Simulation summary

Compound & Space group & Case & expt. & Method & Remark & Result \\
\hline
alpha-tungsten diphosphide & - & (100) in-plane biaxial strain of +1.5% & unstrained WP2 (Cmc21): band gap = 0 eV (a metal, no gap) & DFT-HSE06 & - & calculated bandgap energy 0.0 eV \\
TiIrRhPt & No. 47 & - & - & PET-OMAD-S (machine-learned potential) & - & volume per atom 14 A^3/atom \\
In₂Ga₂N₃As & No. 25 & (010) in-plane biaxial strain of +3.6%, no out-of-plane cell relaxation & - & r2SCAN-L & - & density of electronic states g(E) within roughly 0.2 eV on either side of the Fermi level 0.110 states/eV per atom \\
rock salt hafnium(IV) carbide & - & - & - & PET-OMAD-S (machine-learned potential) & - & volume per atom 12 A^3/atom \\
Lu₂Mg & No. 194 & - & - & DFT-HSE06 & - & bulk modulus K 43 GPa \\
KRhS₂ & No. 166 & - & - & DFT-PBEsol & - & lowest zone-centre optic mode frequency (negative when imaginary) -91.05 cm^-1 \\
Ti₂Ag & No. 139 & - & - & PET-OMAD-S (machine-learned potential) & without LO-TO splitting & maximum zone-center phonon frequency (no LO-TO splitting) 283 cm^-1 \\
Ti₃In₂ & No. 166 & - & - & DFT-PBEsol & - & v_t (polycrystal) 2.368 km s⁻¹; Debye temperature (elastic) 300.6 K \\
SrMgAgSn₂ & No. 119 & -3% axial strain in the [001] direction & - & HSE03 & - & lowest zone-centre optic mode frequency (negative when imaginary) 34.43 cm^-1 \\
Ti3MoAl2 & P4/mmm & - & - & DFT-PBEsol & - & density of electronic states g(E) within roughly 0.2 eV on either side of the Fermi level 0.639 states/eV per atom; G_VRH 55.14 GPa; E_VRH 145.5 GPa; elastic tensor component C11 198.8 GPa; elastic tensor component C12 120.3 GPa; elastic tensor component C13 99.68 GPa \\
AgInSn & Amm2 & - & - & SCAN+rVV10 & doubtful: it includes the strain energy of another functional's geometry & formation enthalpy 0.0 eV/atom \\
CoAgTe₄ & No. 10 & - & - & BLYP & - & density of electronic states g(E) within roughly 0.2 eV on either side of the Fermi level 0.465 states/eV per atom \\
argutite (germanium(IV) oxide) & - & - & C44 = 161.5 GPa (rutile structure, 298 K), Poisson's ratio = 0.26 (tetragonal, isotropic average), longitudinal speed of sound = 8.56 km/s (rutile, 298 K), transverse speed of sound = 4.9 km/s (rutile, 298 K), Debye temperature = 870 K (tetragonal) & PET-OMAD-S (machine-learned potential) & - & elastic tensor component C44 145.6 GPa; Poisson's ratio ν_H in the Hill approximation 0.262; polycrystalline P-wave velocity 8.061 km s⁻¹; v_t (polycrystal) 4.577 km s⁻¹; Debye temperature (elastic) 717.5 K \\
Al4PAsSb2 & Pmm2 & - & - & PBEsol+D4+SOC & - & lowest zone-centre optic mode frequency (negative when imaginary) 52.08 cm^-1 \\
stannite-type copper zinc tin selenide & - & (110) in-plane biaxial strain of -1% & unstrained Cu2ZnSnSe4 (I-4): highest zone-centre phonon = 236 cm⁻¹ (powder, Raman) & PET-OMAD-S (machine-learned potential) & without LO-TO splitting & maximum zone-center phonon frequency (no LO-TO splitting) 226 cm^-1 \\
Mg2CdO3 & P-3m1 & at 6 GPa & - & vdW-DF3-opt1 & - & volume per atom 10 A^3/atom \\